Computed values

zinc-blende silver chloride was studied in r²SCAN, where its density equals 4.447 g/cm³, its ⟨d_NN⟩ equals 2.590 Å, its unit-cell parameter a equals 5.982 Å and its minimum distance from Ag to any other atom equals 2.590 Å. As measured, AgCl (chlorargyrite, Fm-3m) has a density of 5.552 g/cm³.
Within r²SCAN, MgNiO₂ (R-3m) is found to have a maximum site-projected spin moment of 1.618 μ_B.
HfSnO₄ (Cm) was studied in GGA-PBEsol, where its static relative permittivity equals 11.2.
Within GFN1-xTB (tight binding), In₂GaAlP₂As₂ (Pm) (Pm ordering, 46% unlike pairs) is found to have an average volume per atom of 23.9 Å³/atom.
CdHgS₂ (Pmn2₁) was studied in Stillinger-Weber (force field), where its modulus of rigidity (Hill average) equals 32.41 GPa, its VRH Young's modulus equals 83.31 GPa, its Poisson's ratio ν_H in the Hill approximation equals 0.285, its speed of sound (longitudinal, polycrystalline) equals 4.149 km/s, its aggregate shear-wave velocity V_S equals 2.274 km/s and its Debye characteristic temperature from elastic data equals 258.2 K.
Within HSE06, GaAl₂N₃ (P6₃mc) ([1-100]–[0001] shear strain: +5.4%) is found to have a calculated E_g of 4.23 eV. Measurements on GaAl2N3 (alloy, P63mc) find a band gap of 4.87 eV (film, optical transmittance and reflectance).
Na3SI (Pm-3m) was studied in GGA-PBE, where its aggregate shear-wave velocity V_S equals 2.141 km/s and its Debye characteristic temperature from elastic data equals 227.2 K.
Within LDA, aluminum sulfide (R-3c) is found to have an average volume per atom of 16.8 Å³/atom.
PbZrO3 (P4mm) (on the lattice of PbTiO3) was studied in GGA-PBEsol, where its average electron effective mass equals 0.29 m_e.
Within GGA-PBE, Pb₂Zr₂SSe₅ (Amm2) (at the lattice parameters of Ba₂Zr₂SSe₅) is found to have a ⟨d_NN⟩ of 2.670 Å and an avg. NN distance at the Pb site (12 neighbors) of 3.665 Å.
Within PET-OMAD-S (machine-learned potential), In2GaAl4N7 (Imm2) (remark: without LO-TO splitting) is found to have a highest-frequency Γ mode without LO–TO splitting of 767 cm-1.
An ultrathin sheet of GaGe₂SbS₅ was studied in HSE06@PBE (remark: doubtful), where its electron affinity χ equals 4.25 eV.